{"compound": "Ti2MoAu", "space_group": "Fm-3m", "system": "(110) surface, 4.5 Å film", "method": "HISS", "work function [eV]": 4.46}
{"compound": "Ni3InSn2", "space_group": "P6/mmm", "system": "Mg substituting for In, 1 in 6", "method": "BEEF-vdW", "substitution energy [eV]": -0.08}
{"compound": "RuPb8", "space_group": "P-62m", "method": "HISS", "volume [Å³/atom]": 28.0}
{"compound": "Mg4CuIn", "space_group": "C2/c", "method": "DFT-r2SCAN", "formation energy [eV/atom]": -0.08}
{"compound": "Sc4Au3In", "space_group": "R-3m", "method": "DFT-PBEsol", "density of states within about 0.2 eV of the Fermi level [states/eV per atom]": 0.814, "shear modulus (Hill average) [GPa]": 34.40, "Young's modulus (Hill average) [GPa]": 93.00, "elastic constant C11 [GPa]": 161.4, "elastic constant C12 [GPa]": 87.75, "elastic constant C13 [GPa]": 66.98}
{"compound": "CaCu5-type YbNi5", "method": "DFT-PBEsol", "remark": "doubtful", "density of states within about 0.4 eV of the Fermi level [states/eV per atom]": 2.794}
{"compound": "FePt3Ni4", "space_group": "Immm", "method": "DFT (LDA)", "calculated band gap [eV]": 0.00}
{"compound": "Co2PdAu6", "space_group": "C2/m", "method": "DFT-r2SCAN", "formation energy [eV/atom]": 0.05}
{"compound": "TaRu(100)", "space_group": "Cmmm", "system": "12.2-Å-thick slab", "method": "DFT-r2SCAN", "mean distance to the nearest neighbour [Å]": 2.641, "distance between the film's outermost nuclei [Å]": 11.92, "shortest distance between two atoms [Å]": 2.562}
{"compound": "Sr2CuO3", "space_group": "Immm", "system": "H substituting for O (next to 2 Cu), 3.7% H", "method": "DFT-PBEsol", "density of states within about 0.4 eV of the Fermi level [states/eV per atom]": 0.146}
{"compound": "Cr3Si-type trimolybdenum silicide", "method": "MS2", "volume [Å³/atom]": 14.5, "expt.": "volume = 14.58 Å³/atom (diffraction)"}
{"compound": "Pt3AuZn4", "space_group": "P4/mmm", "method": "DFT-HSE06", "calculated band gap [eV]": 0.00}